orthorhombic perovskite CaTiO3: theory against experiment

### Formation energy
| source | value | notes |
|---|---|---|
| DFT (r2SCAN) | -3.447 eV/atom | calculated |
| PBE0 | -3.297 eV/atom | calculated |
| r²SCAN+rVV10 | -3.513 eV/atom | calculated |
| r²SCAN+U+rVV10 | -3.472 eV/atom | calculated |
| DFT (PBE) | -3.142 eV/atom | calculated |
| r²SCANh | -3.474 eV/atom | calculated |
| BEEF-vdW | -3.22 eV/atom | calculated |
| MACE-MPA-0+D3(BJ) (machine-learned potential) | -3.391 eV/atom | calculated |
| HSE06+D3 | -3.375 eV/atom | calculated |
| r²SCAN+U | -3.455 eV/atom | calculated |
| MACE-MPA-0 (machine-learned potential) | -3.298 eV/atom | calculated |
| DFT (PBEsol) | -3.283 eV/atom | calculated |
| hybrid DFT (HSE06) | -3.274 eV/atom | calculated |
| HSEsol | -3.385 eV/atom | calculated |
| expt. | -1658.5 kJ/mol, or -3.4379 eV/atom | formation enthalpy, 298 K |
| expt. | -1661 kJ/mol, or -3.4423 eV/atom | formation enthalpy, perovskite, orthorhombic, 298 K |

### Lattice thermal conductivity at 300 K
| source | value | notes |
|---|---|---|
| Boltzmann equation in the hybrid HSE06, by the Boltzmann equation in HSE06 | 3.01 W/(m K) | calculated |
| Boltzmann equation in PET-MAD, on a structure that the potential relaxed and DFT didn't, by the Boltzmann equation in a learned potential | 4.52 W/(m K) | calculated |
| Boltzmann equation in r²SCAN | 3.19 W/(m K) | calculated |
| Boltzmann equation in the hybrid HSE06 | 3.01 W/(m K) | calculated |
| Boltzmann equation in PBEsol | 3.27 W/(m K) | calculated |
| expt. | 4.7 W/(m K) | thermal conductivity, ceramic, 298 K, 2.2% porosity |
| expt. | 4.06 W/(m K) | thermal conductivity, polycrystal, 95.2% dense, 320 K, less the electrons' part, laser flash |
| expt. | 0.0473 W/(cm K), or 4.73 W/(m K) | thermal conductivity, 317.8 K |

### Shear modulus
| source | value | notes |
|---|---|---|
| r²SCAN+U | 113 GPa | calculated |
| rigid-ion Morse (force field) | 101.9 GPa | calculated |
| DFT (r2SCAN) | 113 GPa | calculated |
| DFT (PBEsol) | 108 GPa | calculated |
| r²SCAN+rVV10 | 114 GPa | calculated |
| r²SCAN+U+rVV10 | 114 GPa | calculated |
| hybrid DFT (HSE06) | 116 GPa | calculated |
| MACE-MPA-0+D3(BJ) (machine-learned potential) | 103.5 GPa | calculated |
| expt. | 106 GPa | ultrasonic interferometry |

### Static dielectric constant
| source | value | notes |
|---|---|---|
| DFT (PBEsol) | 505.5 | calculated |
| expt. | 165 | 293 K, approximate value |

### Direct gap
| source | value | notes |
|---|---|---|
| hybrid DFT (HSE06) | 3.92 eV | calculated |
| DFT (r2SCAN) | 2.83 eV | calculated |
| DFT (PBEsol) | 2.43 eV | calculated |
| r²SCANh | 3.68 eV | calculated |
| HSEsol | 3.77 eV | calculated |
| HSE06+D3 | 4.01 eV | calculated |
| mBJ | 3.39 eV | calculated |
| mBEEF | 2.86 eV | calculated |
| DFT (LDA) | 2.31 eV | calculated |
| PBE0 | 4.68 eV | calculated |
| LAK | 3.07 eV | calculated |
| GW (G0W0 from r²SCAN) | 4.24 eV | calculated |
| revPBE | 2.37 eV | calculated |
| DFT (PBE) | 2.41 eV | calculated |
| expt. | 3.5 eV | smallest direct gap, orthorhombic perovskite, Gamma-Gamma, approximate |